First-principles data

We ran r²SCAN+D3(BJ) on carbon dioxide [P4$_2$/mnm] (at 0.5 GPa) (remark: doubtful) and found that its hole effective mass (harmonic mean over directions) is 2.945 m_e.
We ran r²SCAN+rVV10 on HfSi$_3$C$_4$ [P$\bar{4}$3m] (Imm2-ordered, unlike-pair fraction 50%) and found that its hole effective mass (harmonic mean over directions) is 0.779 m_e, its median ħω of optical transitions is 5.782 eV and its energy relative to the Amm2 ordering is -1.229 meV/atom.
When PbSnMgTe3 [Imm2] is calculated with PBEsol, the ΔH$_f$ is -0.47 eV/atom.
When HfOI$_2$ [R3m] is calculated with rev-vdW-DF2, the ΔH$_f$ is -2.00 eV/atom.
We ran SevenNet-0 (machine-learned potential) on NbMo$_6$Cr [Cmmm] and found that its mean atomic volume is 15.8 Å3/atom.
We ran EAM (force field) on ordered W$_{1.5}$Mo$_{1.5}$Ni [P4mm] (strained +3% in shear between [001] and [110]) and found that its energy relative to the unstrained structure is 3.185 meV/atom and its shearing stress is 2.159 GPa.
We ran PET-OMat-S+D3(BJ) (machine-learned potential) on arsenic trioxide [R3m] (-3% uniaxial deformation along [1$\bar{1}$00], cell otherwise fixed) and found that its energy relative to the unstrained structure is 7.215 meV/atom and its uniaxial tensile stress (negative in compression) is -4.355 GPa.
When NbPt$_7$ [Fm$\bar{3}$m] is calculated with AM05, the ΔH$_f$ is -0.30 eV/atom.
When Sr$_2$AgBi [P4/mmm] (P4/mmm-ordered, unlike-pair fraction 67%) is calculated with WC (remark: doubtful: it includes the strain energy of another functional's geometry), the energy relative to the Fm$\bar{3}$m ordering is 60.76 meV/atom.
We ran PET-OMat-S (machine-learned potential) on chalcopyrite silver gallium sulfide ((110) biaxial strain, ε = -1.6%) and found that its energy relative to the unstrained structure is 3.404 meV/atom and its half-trace of the in-plane stress tensor (compression negative) is -1.594 GPa.
We ran r²SCAN+rVV10 on Hf2Ni2AlAs [I-42d] (+2% uniaxial strain along [001], other dimensions held) (remark: doubtful) and found that its hole effective mass (harmonic mean over directions) is 0.648 m_e.
When hcp Y [P63/mmc] is calculated with MACE-MPA-0 (machine-learned potential), the mean atomic volume is 32.4 Å3/atom. In the lab, it shows a volume of 33.79 Å³/atom (diffraction).